First-principles data

orthorhombic Li2SOH2 [Pmn2_1] | HSE | cell volume per atom: 11.1 Å^3/atom
AgInSSe [I212121] | GGA-PBEsol | cell volume per atom: 25.5 Å^3/atom
Ag4Pd4Ge [I4/mmm] | HISS | cell volume per atom: 16.2 Å^3/atom
hexagonal MgV4InN2 [P-6m2] | r²SCAN+SOC | cell volume per atom: 12.9 Å^3/atom
trigonal BaSi2 | HSE | cell volume per atom: 25.4 Å^3/atom [measured: volume 25.20 Å³/atom (diffraction)]
rhombohedral MgSnBr6 [R-3], under biaxial strain of -3% in the (0001) plane | GGA-PBEsol | cell volume per atom: 27.0 Å^3/atom
tetragonal MgPtPd2 [P4/mmm], under biaxial strain of -1% in the (001) plane | optPBE-vdW | cell volume per atom: 15.6 Å^3/atom
Mo2Ir [I4/mmm] | GGA-PBEsol | cell volume per atom: 15.0 Å^3/atom